crystal, symmetry, case, functional, remark, computed energy band gap [eV], experiment
KNaTe, #62, "(001)-oriented surface, 4.7 Å slab", PBE+D4, -, 1.91, -
2H-SiC, -, "(11-20)-oriented surface, hydrogen-terminated film, 12.3 Å thick", LDA, -, 2.53, "bulk SiC (2H, P63mc): band gap 3.3 eV (298 K, indirect, approximate)"
In2SeS, #164, "freestanding sheet, thickness of 2 layers", HSE06@PBE, -, 1.85, -
wurtzite SiGe, -, "(11-20)-oriented surface, hydrogen-terminated film, 3.9 Å thick", HSE06@PBE, -, 3.75, "Si0.5Ge0.5 (alloy, amorphous): optical gap 1.45 eV (film, hydrogenated a-Si,Ge:H, about 50 at.% Ge, glow discharge, Tauc plot)"
MgSiN2, #156, -, RPBE, -, 1.34, "MgSiN2 (wurtzite-type superstructure, orthorhombic, Pna21): band gap 5.6 eV (powder, X-ray absorption and emission spectroscopy)"
Y3LuNi4Sb4, #215, -, HSE06, -, 0.46, -
zircon-type LuVO4, #141, "(110)-oriented surface, 7.5 Å slab", HSE06, -, 4.18, bulk LuVO4 (I41/amd): band gap 3.8 eV (single crystal)
zincblende GaSb, -, -, SCAN, doubtful: so small a gap may close between the k-points, 0.03, "band gap 0.73 eV (zinc blende, 300 K, direct)"
MgAl4, #166, -, PBE, -, 0.00, -
Zr2SnSiO8, #119, "(100)-oriented surface, 10.2 Å slab", HSE06@PBE, -, 4.30, -
MgHg2S2Se, P3m1, "(11-20) surface, 8.4 Å film", PBE+D3(BJ), -, 1.31, -
MgCdTe2, #160, -, PBE+D3, -, 1.23, -